Simulation summary

According to GGA-PBEsol, Ag1 Au1 C2 O6 [R32] (2/2 superlattice) has a formation enthalpy of -0.77 eV/atom.
At the r2SCAN+rVV10 level, Lu1 S8 Ta2 Y1 [P2/m] (1/1 superlattice) (remark: doubtful: it includes the strain energy of another functional's geometry) shows a formation enthalpy of -1.61 eV/atom.
According to RPA@r2SCAN, Cr2C [I4/mcm] has a formation enthalpy of 0.03 eV/atom.
According to r²SCAN, O8 P1 Sc2 V1 [I-4m2] (1/1 superlattice) has a formation enthalpy of -3.19 eV/atom.
According to WC, ferroelectric LiTaO<sub>3</sub> (remark: doubtful: it includes the strain energy of another functional's geometry) has a formation enthalpy of -2.84 eV/atom. In the lab, it shows a formation enthalpy of -1419.2 kJ/mol (hexagonal, 298 K).
At the WC level, Bi1 Ca1 Cu1 [F-43m] (remark: doubtful: it includes the strain energy of another functional's geometry) shows a formation enthalpy of -0.52 eV/atom.
At the GGA-PBEsol level, KRbBr2F2 [Cmmm] (1 + 1 superlattice) shows a formation enthalpy of -1.91 eV/atom.
According to r²SCAN, Al2 Co2 Nb1 Ru2 Ta1 [P-4m2] (1/1 superlattice) has a formation enthalpy of -0.57 eV/atom.
According to RPA@r2SCAN, L11 PtCu has a formation enthalpy of -0.19 eV/atom.
According to RPA@r2SCAN, Ti2CuAl3 [P-6m2] has a formation enthalpy of -0.35 eV/atom.
At the GGA-PBEsol level, ordered Al<sub>0.5</sub>Ga<sub>0.5</sub>Te [P4/mmm] (1/1 superlattice) shows a formation enthalpy of -0.23 eV/atom.
At the GGA-PBEsol level, HfFeIrGa [F-43m] shows a formation enthalpy of -0.63 eV/atom.
According to GGA-PBEsol, Au1 Cu1 Mg4 Sr2 [C2/m] (2/2 superlattice) has a formation enthalpy of -0.29 eV/atom.
According to TM, Ag1 Au1 Pt6 [P4/mmm] (3/3 superlattice) (remark: doubtful: it includes the strain energy of another functional's geometry) has a formation enthalpy of 0.04 eV/atom.
According to GGA-PBEsol, C1 Mo1 V1 [P-3m1] (2/2 superlattice) has a formation enthalpy of -0.35 eV/atom.
According to r²SCAN, Au2 Li2 Ni1 [P4/mmm] (1/1 superlattice) (remark: doubtful: it includes the strain energy of another functional's geometry) has a formation enthalpy of -0.25 eV/atom.
According to HSE, C1 Mg1 Mo1 Zr1 [P6<sub>3</sub>mc] (remark: doubtful: it includes the strain energy of another functional's geometry) has a formation enthalpy of -0.25 eV/atom.
According to RPA@PBEsol, Co2 Ge1 Mn1 [Fm-3m] (remark: doubtful: it includes the strain energy of another functional's geometry) has a formation enthalpy of -0.24 eV/atom. Experiment gives it a formation enthalpy of -126.4 kJ/mol, or -0.3275 eV/atom (powder, 298 K, high-temperature direct synthesis calorimetry).
According to GGA-PBEsol, Cd3 S2 Te4 Zn3 [Pm] has a formation enthalpy of -0.43 eV/atom.
At the r2SCAN+rVV10 level, Nb1 Ni3 [P6<sub>3</sub>/mmc] (remark: doubtful: it includes the strain energy of another functional's geometry) shows a formation enthalpy of -0.24 eV/atom. Experiment gives Nb1 Ni3 (Pmmn) a formation enthalpy of -0.3296 eV/atom (powder, calorimetry).
At the GGA-PBEsol level, hexagonal HfB<sub>2</sub> shows a formation enthalpy of -1.08 eV/atom. In the lab, it shows a formation enthalpy of -80 kcal/mol (298 K).
At the BLYP level, LaCuAuGaGe [Imm2] (1 + 1 superlattice) (remark: doubtful: it includes the strain energy of another functional's geometry) shows a formation enthalpy of -0.46 eV/atom.
At the GGA-PBEsol level, Cu5 Ti1 [Cmmm] shows a formation enthalpy of 0.01 eV/atom.
At the HSE level, Heusler FeCo<sub>2</sub>Ge [Fm-3m] shows a formation enthalpy of -0.37 eV/atom. As measured, it has a formation enthalpy of -46 kJ/mol (give or take 0.022, at 298 K, by direct synthesis calorimetry).
At the GGA-PBEsol level, Ag1 Al2 Au1 S4 [P3m1] (2/2 superlattice) shows a formation enthalpy of -0.67 eV/atom.
At the GGA-PBEsol level, Au1 Cd2 In2 Rh1 [P4/mmm] (2/2 superlattice) shows a formation enthalpy of -0.16 eV/atom.
At the HSE level, Ir2Ni4Al2C [P4/mmm] (remark: doubtful: it includes the strain energy of another functional's geometry) shows a formation enthalpy of -0.43 eV/atom.
According to RPA@r2SCAN, Mo2 V1 [P-3m1] has a formation enthalpy of -0.13 eV/atom.
According to MACE-MPA-0 (machine-learned potential), Co1 La2 Ni1 [P-6m2] (4/4 superlattice) has a formation enthalpy of -0.19 eV/atom.
At the r²SCAN level, delta-AuSn [P6<sub>3</sub>/mmc] shows a formation enthalpy of -0.13 eV/atom. Experiment gives AuSn (P63/mmc) a formation enthalpy of -31 kJ/mol, or -0.16 eV/atom (nickel arsenide structure).
According to HSE, MgMnW2O8 [P-1] (2 + 2 superlattice) (remark: not the ground state) has a formation enthalpy of -2.31 eV/atom.
At the r²SCAN level, Cu3 Pd1 [I4/mmm] shows a formation enthalpy of -0.09 eV/atom.